First-principles data

stishovite (silica) in P42/mnm, (100) surface plane, 10.5-Å-thick slab by HSEsol => calculated smallest direct gap 6.482 eV [measured: bulk SiO2 (P42/mnm): optical gap 8.75 eV (single crystal, 290 K, optical absorption threshold)]
CoMo2 in I4/mcm, (101) surface plane, 9.2-Å-thick slab by GGA-PBEsol => DOS within ~0.2 eV of EF 1.242 states/eV per atom
wurtzite mercury telluride in P63mc, (10-10) surface plane, 16.0-Å-thick slab by r2SCAN meta-GGA (remark: doubtful: it includes the strain energy of another functional's geometry) => surface energy per unit area 0.12 J/m^2
MoW3Te8 in Pm by r2SCAN meta-GGA (remark: doubtful: it includes the strain energy of another functional's geometry) => enthalpy of formation -0.13 eV per atom